Calculated properties

r2SCAN+U run on spinel cobalt ferrite [Fd-3m, cubic], at T = 300 K finished: force from third-order IFCs as % of that from second-order IFCs at classical thermal displacements = 17, four-phonon percentage of the total scattering rate of heat-carrying phonons = 4, 100 × κ_C/(κ_P + κ_C) = 3
HSE06 + SOC run on monoclinic NbCa7Si2N9 [P21/m, monoclinic], n-type carriers finished: maximum power factor divided by relaxation time at 300 K = 4.6 ×10¹⁰ W/(m K² s), maximum power factor divided by relaxation time at 600 K = 12 ×10¹⁰ W/(m K² s), maximum power factor divided by relaxation time at 900 K = 17 ×10¹⁰ W/(m K² s)
HSE06 + SOC run on monazite-type LaAsO4 [P21/c], holes finished: thermopower S with 1e+18 carriers/cm³ at 300 K = 655 μV/K, thermopower S with 1e+19 carriers/cm³ at 300 K = 457 μV/K, thermopower S with 1e+20 carriers/cm³ at 300 K = 265 μV/K, thermopower S with 1e+21 carriers/cm³ at 300 K = 104 μV/K
r2SCAN+U run on monoclinic MnMgGe2O6 [C2/c, monoclinic], at T = 300 K finished: wavenumber below which vibrational modes carry 50% of the heat current = 69 cm⁻¹, wavenumber below which vibrational modes carry 90% of the heat current = 204 cm⁻¹
r2SCAN run on tetragonal TaTi4N4 [I4/m, tetragonal] finished: rms vibrational amplitude of titanium along a single axis at T = 298 K = 0.056 Å, rms vibrational amplitude of tantalum along a single axis at T = 298 K = 0.051 Å, rms vibrational amplitude of nitrogen along a single axis at T = 298 K = 0.058 Å
r2SCAN+rVV10 run on BaCa3Se4 [P63/mmc], at 600 K finished: lattice component of thermal conductivity (κ_l) = 2.4 W m-1 K-1, isotopically pure lattice thermal conductivity = 2.4 W m-1 K-1, κ_lat (grain size 100 nm) = 2.0 W m-1 K-1, lattice thermal diffusivity (D_lat) = 1.6 mm²/s, isochoric heat capacity per unit volume = 1.46 MJ/(m³ K), heat-capacity-weighted mean anharmonic linewidth relative to frequency (%) = 2.5
r2SCAN and r2SCAN+rVV10 run on 3R-tungsten(IV) selenide finished: ω_LO,max = 309 cm⁻¹
r2SCAN and r2SCAN+rVV10 run on orthorhombic HoSI [Pmmn, orthorhombic] finished: static dielectric constant κ = 9
r2SCAN run on orthorhombic copper sulphate [Pnma, orthorhombic] finished: atomic volume = 11 A^3/atom; vs expt.: volume = 11.30 Å³/atom (diffraction)
HSE06 + SOC run on rhombohedral CaBa2B6O12 [R-3c, rhombohedral], free holes finished: thermopower S with 1e+18 carriers/cm³ at 900 K = 783 μV/K, thermopower S with 1e+19 carriers/cm³ at 900 K = 585 μV/K, thermopower S with 1e+20 carriers/cm³ at 900 K = 386 μV/K, thermopower S with 1e+21 carriers/cm³ at 900 K = 184 μV/K
HSE06 + SOC run on SrCaZnN2 [I4mm] finished: electrical conductivity per relaxation time σ/τ of the undoped material at 900 K = 0.00029 ×10¹⁸ per Ω m s
r2SCAN run on Cd5(BO3)3F [Cm] finished: static dielectric constant κ = 12
r2SCAN run on Zn2(AsO4)(OH) [P-1], at 300 K finished: lattice component of thermal conductivity (κ_l) = 3.0 W m-1 K-1, isotopically pure lattice thermal conductivity = 3.1 W m-1 K-1, κ_lat (grain size 100 nm) = 2.2 W m-1 K-1, lattice thermal diffusivity (D_lat) = 1.2 mm²/s, isochoric heat capacity per unit volume = 2.50 MJ/(m³ K), heat-capacity-weighted mean anharmonic linewidth relative to frequency (%) = 3.5
r2SCAN run on tetragonal Mn2Ba3S7 [I4/mmm, tetragonal] finished: avg. on-site spring constant k of Ba = 57 N/m, avg. on-site spring constant k of Mn = 99 N/m, avg. on-site spring constant k of S = 64 N/m
HSE06 + SOC run on rhombohedral ZnK4As2 [R-3m, rhombohedral], free holes finished: maximum power factor divided by relaxation time at 300 K = 17 ×10¹⁰ W/(m K² s), maximum power factor divided by relaxation time at 600 K = 18 ×10¹⁰ W/(m K² s), maximum power factor divided by relaxation time at 900 K = 18 ×10¹⁰ W/(m K² s)
r2SCAN and r2SCAN+rVV10 run on monoclinic TiK2S3 [C2/c, monoclinic] finished: static dielectric constant κ = 12